{"compound": "Sn2HfO6", "space_group": "Cm", "method": "MACE-MPA-0 (machine-learned potential)", "heat of formation [eV per atom]": -2.38}
{"compound": "InCu6Cd", "space_group": "P-6m2", "method": "r2SCAN-L", "calculated bandgap [eV]": 0.00}
{"compound": "ZrBaN2", "space_group": "P4/nmm", "method": "r²SCAN", "heat of formation [eV per atom]": -1.59}
{"compound": "HfP2O6F2", "space_group": "P-3m1", "method": "r2SCAN+D3(BJ)", "remark": "doubtful", "directionally averaged hole effective mass (harmonic mean) [m_e]": 2.229}
{"compound": "Al6Fe2TiZr3", "space_group": "R3m", "method": "GGA-PBEsol", "calculated bandgap [eV]": 0.00}
{"compound": "AlGa3P2AsSb", "space_group": "Pmm2", "method": "HSE", "heat of formation [eV per atom]": -0.44}
{"compound": "cubic BaFeO3", "space_group": "Pm-3m", "system": "+2.4% biaxial strain in the (111) plane, other dimensions held", "method": "HISS", "calculated bandgap [eV]": 0.00}
{"compound": "molybdenum(VI) oxide-II", "space_group": "P2_1/m", "system": "+4.5% biaxial strain in the (001) plane", "method": "HSE", "calculated min. direct gap [eV]": 4.567, "lab value": "MoO3 (orthorhombic alpha-MoO3, Pnma): smallest direct gap = 3.2 eV (nanostructure, diffuse reflectance spectroscopy)"}
{"compound": "Cd3ZnSb4P4", "space_group": "P1", "method": "HSEsol", "calculated bandgap [eV]": 0.59}
{"compound": "SnGe2SiS8", "space_group": "P-4", "method": "TASK", "calculated bandgap [eV]": 3.34}
{"compound": "ScLaP", "space_group": "I4/mmm", "method": "GGA-PBEsol", "B_0 [GPa]": 75}
{"compound": "Y2ZrAs3", "space_group": "I4/mmm", "method": "GGA-PBEsol", "mean atomic volume [A^3/atom]": 22.2}
{"compound": "InAuS4", "space_group": "C2/m", "method": "r²SCAN", "mean atomic volume [A^3/atom]": 21.4}
{"compound": "Mg3CdS2Te2", "space_group": "Pm", "system": "-1.5% biaxial strain in the (001) plane", "method": "r²SCAN", "static dielectric constant": 7.7}
{"compound": "TlIn2RbSe4", "space_group": "P-6m2", "system": "+2% biaxial strain in the (10-10) plane", "method": "SCAN+rVV10", "mean atomic volume [A^3/atom]": 28.1}
{"compound": "KSe8", "space_group": "I-4m2", "method": "HSE", "electronic density of states near the Fermi level (within about 0.4 eV) [states/eV per atom]": 0.373, "highest Γ-point phonon frequency of the simulation cell [cm-1]": 320.0}
{"compound": "ordered Mg0.75Zn0.25O", "space_group": "P-6m2", "system": "+1.5% biaxial strain in the (0001) plane", "method": "DFT-LDA", "mean atomic volume [A^3/atom]": 11.1}
{"compound": "Ag2SrSiS4", "space_group": "I222", "method": "GGA-PBEsol", "lowest zone-centre optic mode frequency (negative when imaginary) [cm-1]": 51.70}
{"compound": "AgAuTi4", "space_group": "P4/mmm", "method": "PBEsol+DMFT", "long-time d-shell moment in the paramagnet (maximum over sites) [μB]": 0.108, "highest instantaneous on-site magnetic moment of the d electrons [μB]": 1.677, "quasiparticle mass renormalization": 1.166}
{"compound": "AlCd2CuS4", "space_group": "I-4", "system": "on the lattice of CuHg2AlS4", "method": "r²SCAN", "remark": "without LO-TO splitting", "highest phonon wavenumber at q = 0 (without LO–TO splitting) [cm-1]": 427}
{"compound": "cupric oxide", "space_group": "P4_2/mmc", "system": "on the lattice of AgO", "method": "GGA-PBEsol", "basal-plane ρλ [10⁻¹⁶ Ω m²]": 20.04, "ρλ figure of merit for c-axis transport [10⁻¹⁶ Ω m²]": 10.55}
{"compound": "In5Sb3S3", "space_group": "Pmm2", "method": "GGA-PBEsol", "B_0 [GPa]": 25}
{"compound": "Ga2Cu6N", "space_group": "Fm-3m", "method": "DFT-LDA", "remark": "without LO-TO splitting", "highest phonon wavenumber at q = 0 (without LO–TO splitting) [cm-1]": 495}
{"compound": "thiophosphoryl fluoride", "space_group": "Pmn2_1", "system": "at 0.5 GPa", "method": "HSE06+D3", "remark": "without LO-TO splitting", "highest phonon wavenumber at q = 0 (without LO–TO splitting) [cm-1]": 961}